At the DFT (r2SCAN) level, bismuth(III) arsenate (C2/c, No. 15) shows a magnetic moment per atom of 0.0 Bohr magnetons per atom. At the DFT (r2SCAN) level, calcium silicon nitride (Pna2$_{1}$, No. 33) shows a shear modulus of 71 GPa and an E of 183 GPa. According to vdW-DF3-opt2, Bi$_{2}$CuS$_{3}$Cl (Cm, No. 8) has a theoretical density of 5.77 g/cm3 and an energy above the convex hull of competing phases of 41 meV/atom. At the hybrid DFT (HSE06) level, CsCoFeO4 (I-4) shows a calculated minimum vertical gap between the valence and conduction bands of 2.91 eV and a theoretical density of 3.72 g/cm3. According to r2SCAN+rVV10, K$_{2}$AgVS$_{4}$ (Fddd, No. 70) (no spin) has a formation enthalpy of -1.1 eV per atom. At the r2SCAN+rVV10 level, FeTa4Te4 (Ibam) shows a magnetic moment per atom of 0.0 Bohr magnetons per atom. At the hybrid DFT (HSE06) level, cesium silver bismuth chloride double perovskite shows a calculated minimum vertical gap between the valence and conduction bands of 3.91 eV, a theoretical density of 4.09 g/cm3 and an energy above the convex hull of competing phases of -10 meV/atom. According to hybrid DFT (HSE06), InAcO$_{3}$ (Pnma, No. 62) has a calculated minimum vertical gap between the valence and conduction bands of 3.92 eV. At the DFT (PBE) level, Hf2Rh5AlB2 (P4/mbm) shows a formation enthalpy of -0.9 eV per atom. At the DFT (PBE) level, NpPtB$_{2}$ (R-3m, No. 166) shows a theoretical density of 11.71 g/cm3, an energy above the convex hull of competing phases of 566 meV/atom, an energy of cohesion of 5.74 eV per atom and an electronic DOS g(E$_{F}$) of 1.21 per eV per atom. According to hybrid DFT (HSE06), PbCd2O4 (Pbam) has a calculated E$_{g}$ of 1.1 eV. As measured, PbCd2O4 (amorphous) has an optical gap of 1.8 eV. According to r2SCAN+rVV10, Cs$_{2}$CaSc$_{2}$S$_{5}$ (R3m, No. 160) (remark: the crystal is unstable) has a ΔE$_{rxn}$ for S(s) loss of 2.51 eV per S atom. At the DFT (r2SCAN) level, GdPd$_{6}$Bi (Fm-3m, No. 225) shows a bulk modulus K of 137 GPa. According to DD-r2SCANH with spin-orbit coupling, Na$_{2}$SrP$_{4}$O$_{12}$ (P4/nbm, No. 125) has a calculated E$_{g}$ of 10.1 eV. At the r2SCAN+U level, Sr$_{2}$FeAlO$_{5}$ (P1, No. 1) shows a maximum magnetic moment on an individual atom of 3.98 μB, a saturation magnetization of 0.00 T and an energy change from FM to the most stable non-FM ordering of -44.6 meV per magnetic atom. According to r2SCAN+rVV10, stannous sulfate (P2$_{1}$/m, No. 11) has a theoretical density of 4.09 g/cm3 and an energy of cohesion of 4.49 eV per atom. As measured, SnSO4 (orthorhombic, Pnma) has a density of 4.15 g/cm³ (298 K). At the DFT (PBE) level, RhBO3 (R-3c) shows a formation enthalpy of -1.5 eV per atom. At the r2SCAN+U level, Ba$_{3}$VO$_{3}$(BO$_{3}$) (P-1, No. 2) shows an atomic volume of 18 Å3/atom. At the DFT (r2SCAN) level, Mn$_{3}$Fe$_{2}$Se$_{6}$ (P31m, No. 157) shows a formation enthalpy of -0.6 eV per atom. At the hybrid DFT (HSE06) level, NbOCl2 (P2/c) shows a calculated minimum vertical gap between the valence and conduction bands of 1.96 eV. According to hybrid DFT (HSE06), Tl2PbMgTe4 (#121) has an atomic volume of 34 Å3/atom. At the DFT (PBE) level, TaCoB (Pnma, No. 62) shows an atomic volume of 11 Å3/atom. According to r2SCAN+U, Cs$_{6}$V$_{2}$Br$_{5}$F$_{7}$ (P4/mmm, No. 123) has an atomic volume of 27 Å3/atom. At the DFT (r2SCAN) level, rocksalt magnesium sulphide (Fm-3m, No. 225) shows a bulk modulus K of 80 GPa. When it is measured, the bulk modulus is 78.9 GPa (powder, high-pressure equation of state). According to DFT (r2SCAN), sodium molybdate (Cmcm, No. 63) has a formation enthalpy of -2.2 eV per atom. Experiment gives Na2MoO4 (Fd-3m) a formation enthalpy of -1468 kJ/mol (298.15 K, solution calorimetry). According to r2SCANh, CaZn$_{3}$S$_{4}$ (P-43m, No. 215) has a formation enthalpy of -1.2 eV per atom. At the DFT (r2SCAN) level, alpha-quartz silicon dioxide (P3$_{2}$21, No. 154) shows a formation enthalpy of -3.0 eV per atom. In experiments on it, the formation enthalpy is -910.94 kJ/mol (alpha quartz). At the DFT (r2SCAN) level, BaSrZnWO$_{6}$ (F-43m, No. 216) shows a calculated E$_{g}$ of 3.4 eV. Experiment gives BaSrZnWO6 (Fm-3m) a band gap of 3.5 eV (powder, 295 K, diffuse reflectance). According to DFT (PBE), LiFeS$_{2}$ (Pna2$_{1}$, No. 33) has an atomic volume of 20 Å3/atom. According to optB86b-vdW, thallium(III) oxyfluoride (P6$_{3}$mc, No. 186) has a theoretical density of 8.93 g/cm3 and an energy above the convex hull of competing phases of 104 meV/atom. In the lab, TlOF (cubic, I213) shows a density of 9.9 g/cm³. At the r2SCAN+U level, scandium chromite (R3c, No. 161) shows a maximum altermagnetic spin splitting of 0.14 eV and a stabilization energy of the best altermagnetic state over the best non-altermagnetic state of 0.0 meV per magnetic atom. At the DFT (r2SCAN) level, CaFe3Tc4O12 (Im-3) shows a maximum magnetic moment on an individual atom of 3.33 μB, a saturation magnetization of 0.00 T and an energy change from FM to the most stable non-FM ordering of -167 meV per magnetic atom.